Formula	Symmetry	expt.	Theory	Result
Ag2BiIO6	R-3	-	AFQMC on the volume (with the RPA's size correction)	AFQMC equilibrium volume 13.47 Å³/atom; volume correction ΔV/V from AFQMC 0.5 %; B_AFQMC 128 GPa
gamma-Mg2GeO4	-	volume 10.01 Å³/atom (diffraction), bulk modulus 179 GPa (spinel, single crystal, 298 K, adiabatic)	AFQMC on the volume (with the RPA's size correction)	AFQMC equilibrium volume 10.05 Å³/atom; volume correction ΔV/V from AFQMC 0.3 %; B_AFQMC 175 GPa
Zn2SrN2	P-3m1, #164	-	AFQMC on the volume (with the RPA's size correction)	AFQMC equilibrium volume 13.52 Å³/atom; volume correction ΔV/V from AFQMC 0.8 %; B_AFQMC 116 GPa
SnInAu2ScTh	P-4m2, #115	-	AFQMC on the volume (with the RPA's size correction and r²SCAN's curve)	AFQMC equilibrium volume 24.53 Å³/atom; B_AFQMC 109 GPa
Zn3AsON3	Cm, #8	-	AFQMC on the volume (with the RPA's size correction)	AFQMC equilibrium volume 11.69 Å³/atom; volume correction ΔV/V from AFQMC 0.8 %; B_AFQMC 151 GPa
PbBi2MgO8	P-1	-	AFQMC on the volume (with the RPA's size correction)	AFQMC equilibrium volume 12.89 Å³/atom; volume correction ΔV/V from AFQMC -2.5 %; B_AFQMC 137 GPa